Calculated properties

When a (010) slab of Si4TiV [Amm2] (5.2-Å-thick slab) is calculated with revPBE, the computed Eg is 0.00 eV.
As measured, YSb (Fm-3m) has a bulk modulus of 58 GPa (synchrotron powder X-ray diffraction under pressure). We ran MACE-MPA-0 (machine-learned potential) on rocksalt yttrium antimonide and found that its bulk elastic modulus is 58 GPa.
We ran HSE06@PBE on a (001) slab of rocksalt rubidium chloride [Fm-3m] (16.7-Å-thick slab) and found that its valence band maximum below the vacuum level is 7.03 eV.
We ran revPBE on Ge4SiSn3 [P-43m] and found that its density of states within about 0.4 eV of the Fermi energy is 0.066 states/eV per atom and its formation energy referenced to the F-43m phases of SiGe and SnGe is 32.10 meV per atom.
We ran SevenNet-l3i5+D3(BJ) (machine-learned potential) on Fe substituting for Ga (site 6 of 8) in Ga4Se3S [P3m1] (1 in 24) and found that its substitution energy is 1.09 eV.
We ran revPBE on CoCu2 [P-3m1] and found that its lowest zone-center optical phonon frequency (negative if imaginary) is 92.99 1/cm.
As measured, bulk AlP (zincblende, F-43m) has a smallest direct gap of 3.62 eV (298 K). When a (110) slab of B3 aluminum phosphide (7.7-Å-thick slab) is calculated with hybrid DFT (HSE06), the computed minimum direct band gap is 2.537 eV.
When a (111) slab of L12 MnNi3 (4.1-Å-thick slab) is calculated with DFT-PBE, the density of states within about 0.2 eV of the Fermi energy is 1.125 states/eV per atom, the spin polarization around the Fermi energy is -55.95 % and the largest local magnetic moment (spin contribution) is 3.553 Bohr magnetons.
We ran HSEsol on a carbon substitutional on nitrogen (CN) (site 1 of 3) in AlGa5N6 [P31m] (with 16.7% carbon) (remark: doubtful) and found that its total magnetization of the cell is 0.031 Bohr magnetons and its largest local magnetic moment (spin contribution) is 0.009 Bohr magnetons.
When a neutral magnesium-on-indium antisite (MgIn) in InMg4Sb [R-3m] (24-site supercell) is calculated with DFT-PBEsol, the density of states within about 0.4 eV of the Fermi energy is 0.277 states/eV per atom.
Measurements on In2S3 (γ, P-3m1) find an optical gap of 1.88 eV (300 K, As-doped, absorption). We ran LDA (VWN) on a 2D form of trigonal indium sulfide [P-3m1] (thickness of 3 layers) and found that its computed Eg is 0.50 eV.
We ran PET-OMAD-S+D3(BJ) (machine-learned potential) on a 2D form of 2H-cadmium iodide [P-3m1] (1-layer-thick film) and found that its cleaving energy is 0.36 J m⁻².
When a (110) slab of 3C-silicon carbide [F-43m] (7.7 Å thick hydrogen-passivated film) is calculated with DFT (r2SCAN), the conduction band minimum below the vacuum level is 2.85 eV.
We ran PW91 on O4SiSn [Cmmm] and found that its computed Eg is 2.20 eV.
When a (11-20) slab of Hg2S4SeZn3 [R3m] (5.9-Å-thick slab) is calculated with DFT-PBEsol, the conduction band minimum below the vacuum level is 4.17 eV.
In experiments on TiSi (Pnma), a = 6.55, b = 3.64, c = 4.99 Å (published cell of synthetic TiSi, on the paper's own axes). We ran DFT-PBEsol on B27 titanium monosilicide and found that its a-axis lattice constant is 6.455 Å, its lattice parameter b is 3.621 Å and its c-axis length is 4.963 Å.
When a (010) slab of Al2PtTa [Pmc2_1] (5.7-Å-thick slab) is calculated with DFT-PBEsol, the surface energy γ is 2.45 J m⁻².
When AlMn3Zn2 [P4/mmm] is calculated with DFT-PBE, the elastic stiffness c12 is 38.50 GPa, the elastic stiffness c13 is 100.9 GPa, the elastic stiffness c33 is 135.8 GPa and the elastic stiffness c44 is 106.5 GPa.
We ran PET-MAD-S 1.6 (machine-learned potential) on C3NbTa2 [I4/mmm] and found that its atomic volume is 11.2 Å³/atom.
When CSi3 [C2/m] is calculated with GFN1-xTB (tight binding), the density of states within about 0.4 eV of the Fermi energy is 0.123 states/eV per atom.
We ran PET-OMat-S (machine-learned potential) on As2GaIn3N2 [Fmm2] and found that its aggregate compressional wave velocity VP is 4.510 km s⁻¹, its polycrystalline shear wave velocity is 2.368 km s⁻¹ and its Debye temperature from elastic wave velocities is 286.8 K.
When a cadmium substitutional on indium (CdIn) in AlInPSb [P3m1] (1 out of 9) is calculated with DFT-PBE, the substitution energy is -0.03 eV.
When a silicon substitutional on phosphorus (SiP) (site 2 of 4) in Al6AsP4Sb [Cm] (1 out of 12) is calculated with DFT-PBEsol, the substitution energy is 2.01 eV.
When Co2PtNiAl4 [Amm2] is calculated with DFT-PBE, the atomic volume is 12.6 Å³/atom.
When GeS3Se3Sn2 [P31m] is calculated with PBE+D3(BJ), the theoretical density is 5.136 g/cm^3, the average nearest-neighbour interatomic distance is 2.535 Å, the a-axis lattice constant is 6.364 Å, the c-axis length is 5.930 Å, the mean bond length at the Ge site for 6-fold coordination is 2.521 Å and the mean bond length at the Sn site for 6-fold coordination is 2.646 Å.
We ran rSCAN on substitutional Bi on the Ir site in Na2IrO3 (sodium iridate) [C2/m] (25% Bi) and found that its density of states within about 0.4 eV of the Fermi energy is 0.262 states/eV per atom, its spin polarization around the Fermi energy is -55.98 %, its total magnetization of the cell is 2.057 Bohr magnetons and its largest local magnetic moment (spin contribution) is 0.730 Bohr magnetons.
We ran DFT (LDA) on the (110) surface of L10 NiFe [P4/mmm] (5.2 Å film) and found that its electron work function is 4.64 eV.
We ran HSE06@PBE on Bi2S3Sb2Te3 [Cm] and found that its computed Eg is 0.38 eV.
We ran PET-MAD-S 1.6 (machine-learned potential) on HfTi2V2N5 [Immm] (remark: without LO-TO splitting) and found that its top zone-centre optical mode is 611 1/cm.
We ran DFT (LDA) on a 2D form of 3R-niobium diselenide [R3m] (thickness of 2 layers) and found that its density of states within about 0.2 eV of the Fermi energy is 0.854 states/eV per atom.
We ran DFT (LDA) on the (11-20) surface of B3AlN4 [P3m1] (4.0 Å film) and found that its conduction band minimum below the vacuum level is 3.95 eV.
We ran DFT-PBE on a zinc substitutional on nickel (ZnNi) in nickel monosilicide [Pmmn] (biaxial ε∥ = +0.75% on (001), 6.25% Zn) and found that its a-axis lattice constant is 3.055 Å, its lattice parameter b is 3.296 Å, its c-axis length is 4.729 Å, its mean distance between the dopant and its 10 nearest neighbours is 2.559 Å and its relative change in mean atomic volume is 0.619 %.